formula; space group; case; method; atomic volume [Å³ per atom]; expt.
cubic Rh7Zn; Fm-3m; -; WC; 14; -
tetragonal BeHgPbSe4; I-4; -; HSE06 hybrid DFT; 27; -
triclinic C14H16N2S6; P-1; under 4 GPa; PET-MAD-S 1.6+D3(BJ) (machine-learned potential); 9; -
trigonal MoSn4S8Se2; P3m1; -; rev-vdW-DF2; 22; -
L10 VRh; -; under 9 GPa; SCAN; 13; VRh (P4/mmm) at ambient pressure: volume = 13.58 Å³/atom (diffraction)
orthorhombic Hg3TeSe2; Cmc21; -; DFT (PBEsol); 31; -
tetragonal Ni6CuAgGa4; I4/mmm; +3% (100) biaxial strain; HSE06 hybrid DFT; 13; -
ScFeSb; P63mc; spins alternating (0001) planes; SOGGA; 17; -
tetragonal Zr2RhNiCu2In2; P-4m2; -; r2SCAN meta-GGA; 16; -
monoclinic Ta2Ru; C2/m; under uniaxial strain of -2.4% in the [100] direction; HSE06 hybrid DFT; 16; -
rhombohedral SrI2; R-3m; -; PET-OMat-S+D3(BJ) (machine-learned potential); 45; SrI2 (Pbca): volume = 41.45 Å³/atom (diffraction)
trigonal Zn2Hg2SSe3; P3m1; +2.4% (0001) biaxial strain; DFT (PBEsol); 25; -
hexagonal Mg4IrPdIn2; P-6m2; -; vdW-DF3-opt1; 19; -
cubic Fe3Ge; Pm-3m; under uniaxial strain of +1% in the [001] direction; SCAN+rVV10; 12; unstrained Fe3Ge (P63/mmc): volume = 12.21 Å³/atom (diffraction)
tetragonal Sc5MnPd4; P4/mmm; -; MS0; 18; -
Ca3In2Ge4; C2/m; -; DFT (PBEsol); 24; -